First-principles data

Calculations on a nanosheet of triclinic HMnCl₃ (space group P1̄) (1 layer) with rVV10 (remark: not the ground state) yield an ionization energy of 6.05 eV.
With PBEsol+U, we obtain for the orthorhombic perovskite NaCoF₃(100) surface (5.6 Å film) (remark: not the ground state) an ionization energy of 5.46 eV.
With rSCAN, we obtain for the wurtzite AlAs(112̄0) surface (space group P6₃mc) (6.0 Å film) an ionization energy of 5.78 eV. When AlAs (F-43m) is measured, the ionisation energy is 6 eV.
Calculations on a neutral selenium vacancy defect (Vac_Se) (next to 2 Ge and 1 Sn) in a sheet of Ge₆SnSe₈ (30-atom cell) with PBEsol yield an ionization energy of 5.28 eV.
With TM, we obtain for the monoclinic Mg₂Cd₃Te₅(100) surface (space group C2) (20.4 Å film) an ionization energy of 5.31 eV.
With PBEsol, we obtain for the monoclinic Cd₄HgO₅(100) surface (space group C2/m) (4.8 Å film) an ionization energy of 4.66 eV.
Calculations on the orthorhombic In₂NAs(110) surface (space group Pmc2₁) (13.5 Å film) with r2SCAN+SOC yield an ionization energy of 5.13 eV.
Calculations on the (010) surface of Mn2ZrWO8 (space group Cmmm) (7.0 Å film) with HSEsol (remark: not the ground state) yield an ionization energy of 7.96 eV.
Calculations on the trigonal SrMnTeO₆(112̄0) surface (space group P312) (5.1 Å film) with HSE06 yield an ionization energy of 7.68 eV.
With r2SCAN, we obtain for the monoclinic RbCaBrI₂(010) surface (space group P2₁/m) (9.2 Å film) an ionization energy of 6.10 eV.
Calculations on the (10-10) surface of MgCd2Zn3S6 (space group P31m) (11.7 Å film) with HSE06 yield an ionization energy of 6.85 eV.
Calculations on the orthorhombic ZnP₂(100) surface (space group Pna2₁) (9.2 Å film) with HSE06 yield an ionization energy of 5.34 eV.
With r2SCAN, we obtain for the (001) surface of pyrite-type PbO2 (space group Pa-3) (10.8 Å film) an ionization energy of 7.87 eV.
With r2SCAN, we obtain for the orthorhombic CuGa₂AsSe₂(010) surface (space group Cmc2₁) (6.8 Å film) an ionization energy of 5.19 eV.
With HSE06, we obtain for the cubic Cs₂NaTiCl₆(110) surface (space group Fm3̄m) (10.9 Å film) an ionization energy of 5.90 eV.
With r2SCAN, we obtain for the monoclinic Sr₂Bi₂O₂Se₃(010) surface (space group C2/m) (4.1 Å film) an ionization energy of 5.31 eV.
With LAK, we obtain for the rhombohedral B₂PSb(112̄0) surface (space group R3m) (3.5 Å film) an ionization energy of 5.55 eV.
Calculations on the tetragonal SrScIn(100) surface (space group P4/nmm) (12.3 Å film) with rMS-RPBEl yield an ionization energy of 3.07 eV.
With PBEsol, we obtain for the (100) surface of In2Ga2AlSb5 (space group I-4m2) (8.9 Å film) an ionization energy of 4.59 eV.
With LDA, we obtain for the monoclinic ScMoO₄F(110) surface (space group C2/m) (10.5 Å film) an ionization energy of 8.92 eV.
Calculations on a nanosheet of monoclinic Sn₂S₃ (space group P2₁/m) (1 layer) with rVV10 yield an ionization energy of 5.78 eV. Measurements on Sn2S3 (Pnma) find an ionisation energy of 4.66 eV (single crystal, XPS valence band edge and secondary electron cutoff).
With rev-vdW-DF2, we obtain for the monoclinic Na₃Tl₂Br₅(100) surface (space group C2/m) (18.9 Å film) an ionization energy of 6.28 eV.
Calculations on the (101) surface of alpha-cristobalite GeO2 (space group P41212) (8.2 Å film) with LDA yield an ionization energy of 8.75 eV.
Calculations on the (11-20) surface of RbLiTeCl6 (space group P312) (9.9 Å film) with r2SCAN yield an ionization energy of 6.71 eV.
With rVV10, we obtain for a nanosheet of orthorhombic SnS (space group Cmc2₁) (2 layers) an ionization energy of 4.72 eV. In experiments on SnS (Pnma), the ionisation energy is 4.71 eV (single crystal, 300 K, XPS).
With HSE12+SOC, we obtain for the (11-20) surface of InAl3P2As2 (space group R3m) (6.0 Å film) an ionization energy of 6.03 eV.
Calculations on the cubic Mg₂C(111) surface (space group Fm3̄m) (18.8 Å film) with WC yield an ionization energy of 3.04 eV.
With r2SCAN+SOC, we obtain for the trigonal BaZn₂Sb₂(112̄0) surface (space group P3̄m1) (9.1 Å film) an ionization energy of 3.61 eV.
With sX-LDA, we obtain for the (100) surface of AgCuS (space group Pnma) (11.9 Å film) an ionization energy of 3.99 eV.
With LDA, we obtain for the (010) surface of CdZn2Se3 (space group Cc) (12.3 Å film) an ionization energy of 5.84 eV.
With HISS+SOC, we obtain for a nanosheet of monoclinic CaBiBS₄ (space group C2/m) (1 layer) an ionization energy of 7.03 eV.
Calculations on the rhombohedral Pb₂O₃(112̄0) surface (space group R3̄) (5.8 Å film) with PBEsol yield an ionization energy of 5.65 eV.